intermetallic InNbPt2 [P4/mmm, #123] by r2SCAN -> density of states within about 0.2 eV of the Fermi level 0.666 states/eV per atom
K2Cu [P6/mmm] by HSE06 -> formation energy 0.45 eV per atom
wolframite-type nickel molybdate [P2/c, #13], up-up-down spin configuration by TASK -> theoretical band gap 1.18 eV; vs measured: NiMoO4 (P2/c): band gap = 1.7 eV (polycrystal, 295 K, optical reflectance edge)
intermetallic CaLaGa4 [F-43m, #216], using the CaLaAl4 cell parameters by mBEEF -> density of states within about 0.2 eV of the Fermi level 0.554 states/eV per atom
PdF2-type nickel fluoride by r2SCAN -> density 5.328 g/cm³, mean distance to the nearest neighbour 2.019 Å, lattice constant a 4.940 Å, mean distance from the Ni site to its 6 nearest neighbours 2.019 Å; vs measured: NiF2 (P42/mnm): density = 4.72 g/cm³ (pycnometry in benzene)
CaTiIrGa [F-43m] by r2SCAN -> volume 16.6 Å³ per atom
Y9In3O2 [P-3m1], +1.8% shear strain between [11-20] and [1-100] by r2SCAN -> density of states within about 0.4 eV of the Fermi level 0.791 states/eV per atom, energy relative to the unstrained cell 0.989 meV/atom, shear stress 0.751 GPa
CaCu2SiSe3Te [Cm, #8], ordered Cm structure with 54% unlike-atom pairs by PBEsol -> lattice constant a 8.094 Å, lattice constant b 8.706 Å, lattice constant c 6.364 Å, density 5.019 g/cm³, mean distance to the nearest neighbour 2.415 Å
TaRuP (tantalum ruthenium phosphide) [Pnma, #62], using the TaFeP cell parameters by PBEsol+DMFT -> theoretical band gap 0.00 eV
LiNbFeSn [F-43m], +1% biaxial strain in the (001) plane, other dimensions held by r2SCANh -> theoretical smallest direct gap 1.883 eV
cubic germanium telluride, at 2 GPa by HSE06 (remark: doubtful) -> theoretical band gap 0.31 eV; vs measured: GeTe (amorphous) at ambient pressure: optical gap = 0.52 eV (298 K, photon energy where absorption coefficient is 100 cm-1)
chalcopyrite-type CuPN2, uniaxially strained by -2.4% along [001], zero transverse strain by r2SCAN -> onset of strong absorption (10 per μm) 3.571 eV, reflectance at 589 nm 18.92 %, refractive index at 589 nm 2.539, extinction coefficient at 589 nm 0.000, refractive index at 193 nm 2.229, extinction coefficient at 193 nm 1.051